| Crystal | Space group | System | Theory | Volume [Å³ per atom] | observed |
|---|---|---|---|---|---|
| NbNiSi2 | I-4m2 | - | PET-OMat-S (machine-learned potential) | 13.6 | - |
| Ge2SiC | P-4m2 | -1% biaxial strain in the (100) plane | optB86b-vdW | 16.3 | - |
| CsCl-type RuSi | Pm-3m | - | PBEsol | 12.3 | - |
| Sr2BiNbO6 | P4/mmm | - | MACE-MPA-0 (machine-learned potential) | 15.6 | - |
| WMoIrPt | Pmm2 | - | r²SCAN | 15.0 | - |
| CdZnW2O8 | P2 | - | PBEsol | 11.7 | - |
| B2 AlNi | Pm-3m | +1.5% biaxial strain in the (111) plane | PBEsol | 12.0 | unstrained AlNi (Pm-3m): volume = 11.96 Å³/atom (diffraction) |
| half-Heusler LuNiSb | F-43m | +2.4% biaxial strain in the (111) plane | LDA | 19.5 | unstrained LuNiSb (F-43m): volume = 20.04 Å³/atom (diffraction) |
| SnPbGe2 | P-4m2 | - | PET-OMAD-S (machine-learned potential) | 30.1 | - |
| rock-salt YS | Fm-3m | - | WC | 20.5 | volume = 20.65 Å³/atom (diffraction) |
| ScTaO4 (scandium tantalate) | P-4m2 | at 10 GPa | PET-OMat-S (machine-learned potential) | 10.3 | - |
| Nb3V2CN4 | Amm2 | +3% biaxial strain in the (010) plane | PET-MAD-S 1.6 (machine-learned potential) | 10.6 | - |
| La2Ni2I | P-6m2 | - | PBE | 26.7 | - |
| Mg2TiGeO6 | R3 | at 5 GPa | r²SCAN | 9.7 | - |
| Si2GeSn | P3m1 | -1.5% uniaxial strain along [1-100] | r²SCAN | 23.9 | - |
| siderite (ferrous carbonate) | R-3c | -1.6% biaxial strain in the (0001) plane | PBEsol | 9.3 | unstrained FeCO3 (R-3c): volume = 9.75 Å³/atom (diffraction) |
| VMoN2 | P-3m1 | - | PBEsol | 9.1 | - |
| Bi2SbGaTe6 | Cm | +0.5% biaxial strain in the (100) plane | rev-vdW-DF2 | 32.7 | - |
| Ti5CoSb2 | I4/mcm | - | PBE | 17.4 | - |
| Sn3SiO8 | R-3 | - | MACE-MPA-0 (machine-learned potential) | 10.4 | - |
| CrO3 (chromium(VI) oxide) | Ama2 | -2.4% biaxial strain in the (001) plane | PBE+D3(BJ) | 14.1 | unstrained CrO3 (Ama2): volume = 14.71 Å³/atom (diffraction) |
| NiMo2 | Fm-3m | - | PBEsol | 15.3 | - |
| SrRu2PbO6 | P4/mmm | at 2 GPa | r²SCAN | 12.1 | - |
| PdMnSbBi | P3m1 | -0.75% biaxial strain in the (0001) plane | PET-OMat-S (machine-learned potential) | 22.0 | - |